First-principles data

Calculations on ZnZr2 in I4/mmm, #139 (on the lattice of AuZr2) with r2SCAN yield an electronic DOS in a window of about ±0.2 eV centered on the Fermi energy of 0.906 states/eV per atom and a Fermi-surface average of vF of 3.299 10⁵ m/s.
With SevenNet-l3i5 (machine-learned potential), we obtain for In4SbBi3 in Amm2, #38 (-0.8% uniaxial strain along [010]) a strain energy per atom of 0.085 meV/atom and a uniaxial stress (+ tensile, − compressive) of -0.111 GPa.
With PBE+D3(BJ), we obtain for LiICl2 in R-3m, #166 (at 3 GPa) a theoretical direct gap Eg,dir of 1.723 eV.
Calculations on BaEuHg2S4 in Pmc21, #26 with PBE+U yield a volume of 27.3 Å3/atom.
Calculations on IrS2 (iridium disulphide) in P-3m1, #164 with PBE+D3(BJ) yield an electronic density of states at the Fermi level N(EF) of 0.473 states/eV per atom and a Fermi-surface average of vF of 4.666 10⁵ m/s.
Calculations on a 2D sheet of NbS2 (niobium(IV) sulfide) with CHGNet 0.3.0 (machine-learned potential) (remark: without LO-TO splitting) yield an ω_max(Γ) of 307 cm-1.
With optB88-vdW, we obtain for HfZr2TiO8 in Pmm2, #25 (remark: doubtful: it includes the strain energy of another functional's geometry) a formation energy from the elements of -3.63 eV per atom.
Calculations on NaY2Zn8In in Pmm2, #25 (+1.6% uniaxial strain along [001]) with PBE yield a volume of 19.6 Å3/atom.
Calculations on Li in Fm-3m with PET-OMAD-S (machine-learned potential) yield a shear modulus (VRH average) of 6.42 GPa, a VRH Young's modulus of 16.61 GPa, a single-crystal elastic constant C11 of 17.18 GPa, a single-crystal elastic constant C12 of 11.55 GPa, a single-crystal elastic constant C44 of 11.04 GPa and a Poisson's ratio (Voigt–Reuss–Hill average) of 0.294. Experiment gives Li (bcc, Im-3m) a Young's modulus of 11.7 GPa and a Poisson's ratio of 0.36. Experiment gives Li (phase not stated) a shear modulus of 4.2 GPa (83 K, low reliability).
Calculations on MgCo6Ge6 in P6/mmm (+1% biaxial strain in the (10-10) plane) with vdW-DF-cx yield an electronic DOS in a window of about ±0.4 eV centered on the Fermi energy of 0.593 states/eV per atom.
With PBEsol, we obtain for HfMoN2 in P-3m1, #164 (+1.6% biaxial strain in the (11-20) plane, other dimensions held) an electronic DOS in a window of about ±0.2 eV centered on the Fermi energy of 0.290 states/eV per atom and a Fermi-surface average of vF of 3.640 10⁵ m/s.
With PBEsol, we obtain for Fe3PtNi in P4mm, #99 (+2.4% uniaxial strain along [001], other dimensions held) (remark: doubtful) a net magnetic moment μ of 1.82 μB/atom.
Calculations on Na4Br3Cl in Pm-3m, #221 (at 1.5 GPa) with GW (G0W0@PBEsol) yield a theoretical band gap of 7.12 eV.
With PBEsol, we obtain for MoAl12 in Im-3, #204 (+0.75% shear strain between [110] and [001]) an average distance from each atom to its closest neighbor of 2.715 Å, a shortest Mo–neighbor distance in the first coordination shell of 2.711 Å and a first-shell Mo bond distance (max.) of 2.720 Å.
With r2SCAN, we obtain for Y3BiO4Se2 in Amm2, #38 (-1% biaxial strain in the (010) plane) a hole eff. mass (directional harmonic avg.) of 0.654 m0, a strain energy per atom of 2.250 meV/atom and a ⟨σ∥⟩ (tension positive) of -1.863 GPa.
With PBE, we obtain for LaNi2Zn in P63/mmc, #194 (+3% biaxial strain in the (10-10) plane) a theoretical band gap of 0.00 eV.
Calculations on InGaSeTe in Ima2 with PBEsol yield a volume of 26.3 Å3/atom.
Calculations on Bi5SbSe2Te7 in P3m1, #156 with PET-OMat-S+D3(BJ) (machine-learned potential) yield a min. optical phonon freq. at Γ (imag. as negative) of 16.50 cm-1.
Calculations on ScHO2 in Cmc21, #36 (at 2 GPa) with r2SCAN+rVV10 yield a volume of 10.2 Å3/atom.
With PBEsol, we obtain for cubic sodium metaniobate a shear modulus (VRH average) of 108.4 GPa, a VRH Young's modulus of 274.3 GPa, a single-crystal elastic constant C11 of 436.0 GPa, a single-crystal elastic constant C12 of 73.37 GPa and a single-crystal elastic constant C44 of 75.84 GPa.
With r2SCAN+rVV10, we obtain for ZrNi3 in Pm-3m, #221 a bulk modulus K of 189 GPa.
Calculations on B2 IrAl in Pm-3m with PBE yield a lattice constant a of 3.016 Å, a mass per unit volume of 13.27 g cm⁻³, an average distance from each atom to its closest neighbor of 2.612 Å, a shortest Ir–neighbor distance in the first coordination shell of 2.612 Å and a first-shell Ir bond distance (max.) of 2.612 Å. Experiment gives it a = 2.987 Å (B2, Ir-rich, nominal 49 at.% Al, powder metallurgy alloy, XRD) and a density of 13.709 g/cm³ (X-ray).
Calculations on fluorite-type lutetium dihydride with PET-OMat-S (machine-learned potential) yield a volume of 10.5 Å3/atom. As measured, LuH2 (Fm-3m) has a volume of 10.62 Å³/atom (diffraction).
Calculations on InAl2N3 in Cm, #8 (+1.6% biaxial strain in the (100) plane, other dimensions held) with PBE yield a strain energy per atom of 7.106 meV/atom and a ⟨σ∥⟩ (tension positive) of 5.801 GPa.
Calculations on Pt3GeO4 in Cm with revTPSS yield a theoretical band gap of 0.19 eV.
Calculations on HfRuPdSi2 in I-4m2, #119 (on the lattice of HfRuNiSi2) with PBEsol yield an electronic DOS in a window of about ±0.2 eV centered on the Fermi energy of 0.354 states/eV per atom, an intraband plasma frequency ωp (isotropic average) of 5.353 eV, a Drude ħω_p (ab-plane component) of 4.588 eV, a c-axis unscreened plasma energy of 6.624 eV, a ρ0λ averaged over transport directions of 11.59 10⁻¹⁶ Ω m² and a (ρλ)_ab of 14.90 10⁻¹⁶ Ω m².
Calculations on a 2D sheet of Zr2SnPtSe8 (+1.6% uniaxial strain along a shortest lattice vector) with PBE yield an ionisation energy of 5.45 eV.
Calculations on TiMoRe2 in Fm-3m, #225 (-2% biaxial strain in the (110) plane) with PBE yield a mass per unit volume of 14.40 g cm⁻³, an average distance from each atom to its closest neighbor of 2.651 Å, a shortest Mo–neighbor distance in the first coordination shell of 2.653 Å, a first-shell Mo bond distance (max.) of 2.717 Å and a lattice strain perpendicular to the (110) planes of 1.650 %.
Calculations on HfNiGe2 in Pmn21 (-2.4% uniaxial strain along [001]) with PBEsol yield an electronic DOS in a window of about ±0.2 eV centered on the Fermi energy of 0.373 states/eV per atom, a strain energy per atom of 6.178 meV/atom and a uniaxial stress (+ tensile, − compressive) of -5.019 GPa.
With PBEsol, we obtain for a 2D sheet of Sb2Te3 (diantimony tritelluride) (-1.5% biaxial strain in its plane) a min. optical phonon freq. at Γ (imag. as negative) of 48.50 cm-1.
Calculations on a 2D sheet of WSSe (+1% biaxial strain in its plane) with SevenNet-0 (machine-learned potential) yield a min. optical phonon freq. at Γ (imag. as negative) of 132.3 cm-1.
Calculations on La3ScO6 in P3m1, #156 with r2SCAN yield a theoretical direct gap Eg,dir of 3.883 eV.